DFT results

[MACE-MPA-0 (machine-learned potential)] Na₂CdHfSe₂Te₂ (Fmm2, no. 42): G_VRH = 6.41 GPa, VRH Young's modulus = 17.56 GPa, Poisson's ratio (Voigt–Reuss–Hill average) = 0.371, longitudinal acoustic velocity (polycrystalline average) = 2.669 km s⁻¹, transverse elastic wave velocity in the polycrystal = 1.210 km s⁻¹, Debye temperature (elastic) = 123.5 K
[r2SCAN+D3(BJ)] ordered Zr₀.₅Ti₀.₅S₂ (P3̄m1, no. 164), -2.25% biaxial strain in the (0001) plane, other dimensions held: calculated direct gap E_g,dir = 0.719 eV
[HSE06] LiTl₄Br₃I₂ (C2/m, no. 12) (remark: doubtful): conduction-band effective mass = 0.40 m₀
[rev-vdW-DF2] KRhSe2 (R-3m): directionally averaged hole effective mass (harmonic mean) = 1.199 m₀
[r2SCAN] Na2SiS3 (Cmc21): calculated density = 1.974 g/cc, ⟨d_NN⟩ = 2.334 Å, lattice parameter a = 12.93 Å, b = 7.645 Å, unit-cell parameter c = 5.796 Å, mean bond length between the Na site and its 4 nearest neighbours = 2.815 Å
[DD-RSH-CAM] Be2STe (I-42d), +2.4% biaxial strain in the (001) plane: calculated direct gap E_g,dir = 3.071 eV
[MACE-MPA-0 (machine-learned potential)] La4AlGa3 (Cm) (remark: doubtful: the cell is unstable against strain in DFT): G_VRH = 15.58 GPa, VRH Young's modulus = 40.92 GPa, Poisson's ratio (Voigt–Reuss–Hill average) = 0.313, longitudinal acoustic velocity (polycrystalline average) = 3.138 km s⁻¹, transverse elastic wave velocity in the polycrystal = 1.637 km s⁻¹, Debye temperature (elastic) = 179.0 K
[PET-OMat-S (machine-learned potential)] Ga4Al2N5Sb (P3m1) (remark: without LO-TO splitting): highest-frequency Γ mode without LO–TO splitting = 683 1/cm
[BLYP] Sr₂ZnSbBi (Pmmn, no. 59) (remark: doubtful: it includes the strain energy of another functional's geometry): formation enthalpy = -0.83 eV atom⁻¹
[PBEsol] Li₂YScSe₄ (P2/m, no. 10) (remark: doubtful): conduction-band effective mass = 0.48 m₀
[r2SCAN] AgHfZn4 (P6/mmm), on the lattice of MgHfZn4: calculated band gap = 0.00 eV
[r2SCAN] Cs2KNaOI2 (Immm): formation enthalpy = -1.57 eV atom⁻¹
[PBEsol] Pb₃FeNb₂O₉ (P3̄m1, no. 164) (remark: doubtful): magnetic moment per atom = 0.27 μB per atom
[MACE-MPA-0 (machine-learned potential)] OsCu5 (Cmmm), on the lattice of OsPt5: softest optical mode frequency at q = 0 (negative if unstable) = 76.53 1/cm
[r2SCAN] MoWB (Cmcm, no. 63): formation enthalpy = -0.31 eV atom⁻¹
[PBEsol] Nb6Ga2C (P4/mmm): formation enthalpy = -0.28 eV atom⁻¹
[HSE06] Hf2TaC3 (I4/mmm) (remark: without LO-TO splitting): highest-frequency Γ mode without LO–TO splitting = 679 1/cm
[r2SCAN] MnPt₅ (Cmmm, no. 65), -2% biaxial strain in the (010) plane: largest Mn–ligand distance in the first coordination shell = 2.798 Å, perpendicular strain ε_⊥ along the (010) normal = 2.461 %
[r2SCAN] BaSr₂H₃O₃Br₃ (R3, no. 146): average high-frequency dielectric constant = 2.989, directionally averaged long-wavelength refractive index = 1.729, birefringence Δn (n_e − n_o) = -0.038
[r2SCAN] ordered ZnS₀.₅Te₀.₅ (P3m1, no. 156), +3% uniaxial strain along [0001]: lattice parameter a = 4.039 Å, unit-cell parameter c = 6.887 Å, calculated density = 4.956 g/cc, ⟨d_NN⟩ = 2.436 Å, min. S–1NN distance = 2.359 Å, largest S–ligand distance in the first coordination shell = 2.442 Å
[HSE12s+SOC] ordered Ta₀.₃₇₅Nb₀.₆₂₅ (P4/mmm, no. 123): average DOS within approximately ±0.2 eV of the Fermi level = 1.209 states/eV per atom
[PET-OMat-S (machine-learned potential)] MgMnCu4Si2S8 (Pm): bulk modulus K = 76 GPa
[PBEsol] Cs2SiS3 (C2/m), -2.25% uniaxial strain along [010]: V/N = 31.9 Å³ per atom
[PBEsol] CsCl-type ScIr: V/N = 16.2 Å³ per atom [expt.: volume = 16.48 Å³/atom (diffraction)]